Computed values

Calculations on intermetallic ZnZr$_3$ (space group Pmmn, no. 59) with DFT-LDA yield a theoretical E$_g$ of 0.00 eV.
Calculations on Sn7Si3 (space group R3m) with hybrid DFT (HSE06) yield a theoretical E$_g$ of 0.00 eV.
Calculations on K2HSBr (space group P21/m) with vdW-DF3-opt1 yield a theoretical E$_g$ of 3.45 eV.
With hybrid DFT (HSE06), we obtain for L10 AuCu (space group P4/mmm) (-1% uniaxial strain along [100]) a theoretical E$_g$ of 0.00 eV.
Calculations on LaInTe$_2$ (lanthanum indium telluride) (space group R3m, no. 160) (uniaxially strained by -1% along [11$\bar{2}$0]) with mBEEF yield a theoretical E$_g$ of 1.09 eV.
Calculations on Ga$_2$AlAsSb$_2$ (space group I$\bar{4}$m2, no. 119) (uniaxially strained by -2% along [110]) with DFT-LDA yield a theoretical E$_g$ of 0.00 eV.
With hybrid DFT (HSE06), we obtain for YScIn$_2$N$_4$ (yttrium scandium indium nitride) (space group C2/m, no. 12) a theoretical E$_g$ of 2.95 eV.
With HSE12+SOC, we obtain for InGaS$_3$ (indium gallium sulfide) (space group Cmc2$_1$, no. 36) a theoretical E$_g$ of 3.10 eV. As measured, InGaS3 (P61) has a band gap of 2.73 eV (imaging spectroscopic ellipsometry).